DFT results

[HSE06+D3(BJ)] CuSiO3 (Pmma), Cu-site Ca (Ca_Cu), 1 of 8 replaced (remark: not the ground state; doubtful): calculated widest gap near the Fermi level = 3.900 eV [experimental value: undoped CuSiO3 (dehydrated dioptase, R-3): band gap 3.52 eV (powder, 300 K, UV-VIS reflectance)]
[M06-SX] Mg6CdZnO8 (Cmmm), Mg-site Cu (Cu_Mg) (site 2 of 2), 1 of 12 replaced (remark: doubtful): calculated widest gap near the Fermi level = 3.758 eV
[r²SCAN+D3(BJ)-ATM] Y2ZnO4 (C2/m), Y-site Hf (Hf_Y) (site 2 of 2), 1 of 8 replaced: calculated widest gap near the Fermi level = 1.895 eV, calculated gap between filled and empty levels = 0.425 eV
[GW (G0W0@r²SCAN)] Ruddlesden–Popper Ba3Sn2O7: calculated widest gap near the Fermi level = 3.773 eV, calculated gap between filled and empty levels = 3.773 eV
[DD-RSH-CAM] AgNCO (P21/m): calculated widest gap near the Fermi level = 4.750 eV, calculated gap between filled and empty levels = 4.750 eV
[DFT-HSE06] K2LaO6I (Fm-3m), neutral I interstitial, 40-atom cell: calculated widest gap near the Fermi level = 3.143 eV, calculated gap between filled and empty levels = 0.000 eV
[DFT-HSE06] CuGaSiO4 (I2_12_12_1): calculated widest gap near the Fermi level = 2.168 eV, calculated gap between filled and empty levels = 2.168 eV
[DFT-HSE06] Ga3Al2N5 (Imm2), Ga-site Zn (Zn_Ga) (site 1 of 2), 1 of 15 replaced: calculated widest gap near the Fermi level = 3.579 eV, calculated gap between filled and empty levels = 0.000 eV [experimental value: Al0.4Ga0.6N (alloy, wurtzite, P63mc): band gap 4.22 eV (film, 295 K, optical transmission)]
[DFT (LDA)] CdZn6S7 (R3m): calculated widest gap near the Fermi level = 1.585 eV, calculated gap between filled and empty levels = 1.585 eV
[RS-DDH] NiBF5 (C2/c) (remark: not the ground state): calculated widest gap near the Fermi level = 8.240 eV, calculated gap between filled and empty levels = 8.240 eV, largest spin moment on one atom = 1.815 μB
[DFT-r2SCAN] Pb4SSeTe2 (P2/m): calculated widest gap near the Fermi level = 0.852 eV, calculated gap between filled and empty levels = 0.852 eV
[DFT-HSE06] Pb7SnSe3Te5 (P1), Na substituting for Pb (site 2 of 7), 1 in 14: calculated widest gap near the Fermi level = 0.612 eV, calculated gap between filled and empty levels = 0.000 eV
[DFT-HSE06] RbAg3Te2 (P-1), Ag-site Co (Co_Ag) (next to 7 Ag and 3 Te), 1 of 18 replaced: calculated widest gap near the Fermi level = 1.079 eV, calculated gap between filled and empty levels = 1.079 eV, net spin moment of the cell = 2 μB, largest spin moment on one atom = 1.949 μB
[DFT-HSE06] SrCaZn2As3 (P-1), neutral Ca-on-Sr antisite, 28-atom cell: calculated widest gap near the Fermi level = 0.832 eV, calculated gap between filled and empty levels = 0.832 eV
[r²SCANh] Na4Ca2Ge2ICl11 (P1), near pair: calculated widest gap near the Fermi level = 4.529 eV, calculated gap between filled and empty levels = 4.529 eV
[DFT-PBEsol] Cs3Y3Zn3BiSe8 (Cm), middle dopant–dopant configuration: calculated widest gap near the Fermi level = 1.260 eV, calculated gap between filled and empty levels = 0.000 eV